Computed values

Formula  Space group  System  observed  Functional  Remark  Result
CaMg2N2  P-3m1  -  -  r2SCAN  -  formation energy from the elements -0.98 eV per atom
P-3m1 TiTe2(0001) on P-3m1 Mg3Sb2(0001)  -  -  -  r2SCAN+rVV10 with HSE06 band edges  this method failed a lab check: a barrier's change between two metals on one substrate  n-type SBH 0.728 eV; p-type SBH -0.211 eV
film of YZn(100) on copper cadmium tin sulfide (001)  -  -  -  r2SCAN+rVV10 with HSE06 band edges  this method failed a lab check: a barrier's change between two metals on one substrate  n-type SBH 0.00355 eV; p-type SBH 1.07 eV
W(110) on ZrSiO4(101) (zircon structure)  -  -  -  r2SCAN+rVV10  -  film–substrate separation 2.16 Å
InGaN2  Pna21  -  In0.5Ga0.5N (alloy, wurtzite, P63mc): band gap = 1.75 eV (film, 295 K, optical absorption)  HSE06  -  calculated energy gap 1.76 eV
zirconium silicon telluride/1L-WSe2 contact  -  -  -  r2SCAN+rVV10  -  unrelaxed separation energy per unit area 0.292 J/m^2; vertical separation dz at the interface 3.59 Å; contact work function 4.91 eV; E_vac(with sheet) − E_vac(without sheet) -0.00168 eV
monolayer WSe2 on ZrC(100)  -  -  -  r2SCAN+rVV10  -  unrelaxed separation energy per unit area 0.521 J/m^2; vertical separation dz at the interface 3.16 Å; contact work function 4.10 eV; E_vac(with sheet) − E_vac(without sheet) -0.0323 eV
Ir2GaAl  P4/mmm  -  -  PBEsol  -  shear modulus 84 GPa; modulus of elasticity 227 GPa
Ge0.875Sn0.125–silicon heterointerface, pseudomorphic on Si0.875Sn0.125(110)  -  -  -  HSE06 with spin–orbit coupling  -  valence-band offset (Ge0.875Sn0.125 minus Si) 1.01 eV; calculated energy gap of Si 0.936 eV
zinc thioaluminate (100) on hexagonal cadmium sulfide (11-20)  -  -  -  r2SCAN+rVV10  -  work of separation 0.871 J/m^2; shortest film–substrate distance 2.30 Å; interface dipole potential step ΔV 0.540 eV
SrCuAlSi2S7  P31  (01-13) surface  -  r2SCAN  may be polar  surface formation energy 0.44 J/m^2
hexagonal zinc sulfide (10-10) [4H polytype] on a bismuth oxysulfide (011) substrate, coincidence cell 2  -  -  -  r2SCAN+rVV10 with HSE06 band edges  -  valence-band offset (ZnS minus Bi2O2S) 0.0561 eV; conduction-band offset (ZnS minus Bi2O2S) 2.16 eV
rubidium bromide (100) on a rubidium pentasulfide (001) substrate  -  -  -  r2SCAN+rVV10 with HSE06 band edges  -  valence-band offset (RbBr minus Rb2S5) -1.33 eV; conduction-band offset (RbBr minus Rb2S5) 1.27 eV
strontium hafnate (010) on AgIn5Se8(001)  -  -  -  r2SCAN+rVV10  -  work of separation 0.633 J/m^2; shortest film–substrate distance 2.23 Å; interface dipole potential step ΔV 0.334 eV
Hf6NiGaSb  P-6  partner: Mg(0001)  -  r2SCAN+rVV10  -  interfacial adhesion work W_adh with Mg(0001) at the r²SCAN+rVV10 level 2.31 J/m^2; ratio of work of adhesion to work of cohesion for the interface with Mg(0001) (DFT, r2SCAN+rVV10) 1.63
Ni(111) on Y2SiO5(−111) (X2 oxyorthosilicate structure)  -  -  -  r2SCAN+rVV10  -  film–substrate separation 1.75 Å
tungsten disilicide (101) on indium phosphide (110)  -  -  -  r2SCAN+rVV10  this method failed a lab check: work of separation  work of separation 1.69 J/m^2
FeAl  P4/mmm  -  FeAl (Pm-3m): band gap = 0 eV (metallic, no gap)  r2SCAN  -  calculated energy gap 0.00 eV
Th4SnO6  I4/mmm  -  -  r2SCAN  -  formation energy from the elements -3.54 eV per atom
iron rhodium (100) on cadmium telluride (100)  -  -  -  r2SCAN+rVV10  this method failed a lab check: work of separation  work of separation 2.24 J/m^2
LuTc2AlC  Cmcm  -  -  r2SCAN  -  formation energy from the elements -0.37 eV per atom
AlRh/amorphous alumina interface  -  -  -  r2SCAN  a learned potential made the glass; this method failed a lab check: effective work function on HfO₂  effective work function (EWF) 4.38 eV
vanadium disilicide on a SiGe(110) substrate  -  -  -  r2SCAN with HSE06 band edges  -  n-type SBH 0.728 eV; p-type SBH 0.306 eV
PdCoO2(0001) on molybdenum mononitride (10-11), coincidence cell 2  -  -  -  r2SCAN+rVV10  -  work of separation 4.51 J/m^2; shortest film–substrate distance 1.98 Å; work function of PdCoO2 minus that of MoN 0.519 eV
rhodium(110) on zinc hexafluorostannate (01-12)  -  -  -  r2SCAN+rVV10  this method failed a lab check: work of separation  work of separation 0.531 J/m^2
I41/amd TiO2(101) on Cmcm Gd3NbO7(100), fit 2  -  -  -  r2SCAN+rVV10  -  work of separation 1.59 J/m^2; shortest film–substrate distance 1.78 Å; interface dipole potential step ΔV 2.60 eV
film of α-W(110) on calcium oxide (100), coincidence cell 2  -  -  -  r2SCAN+rVV10 with HSE06 band edges  this method failed a lab check: a barrier's change between two metals on one substrate  n-type SBH 1.84 eV; p-type SBH 3.47 eV
InAs0.3125P0.6875–In0.25Al0.75As heterointerface, pseudomorphic on InP(001)  -  -  -  HSE06 with spin–orbit coupling  -  conduction-band offset (In0.25Al0.75As minus InAs0.3125P0.6875) 0.651 eV; valence-band offset (InAs0.3125P0.6875 minus In0.25Al0.75As) 0.0818 eV; calculated energy gap of InAs0.3125P0.6875 1.02 eV; calculated energy gap of In0.25Al0.75As 1.75 eV
ZrNi3Be2(221) surface  Cmmm  treated as non-magnetic  -  LDA  -  surface formation energy 2.57 J/m^2
film of chromium dioxide (100) on tellurium(10-10)  -  -  -  r2SCAN+rVV10 with HSE06 band edges  this method failed a lab check: a barrier's change between two metals on one substrate  n-type SBH 0.642 eV; p-type SBH -0.230 eV
strontium on a gallium phosphide (110) substrate  -  -  -  r2SCAN with HSE06 band edges  this method failed a lab check: a barrier's change between two contacts on one III–V crystal; this method failed a lab check: a barrier's change between two nitrides or other such compounds on Si or Ge  n-type SBH 1.07 eV; p-type SBH 1.16 eV
gold(111) on zinc telluride (110)  -  -  -  r2SCAN+rVV10  this method failed a lab check: work of separation  work of separation 0.870 J/m^2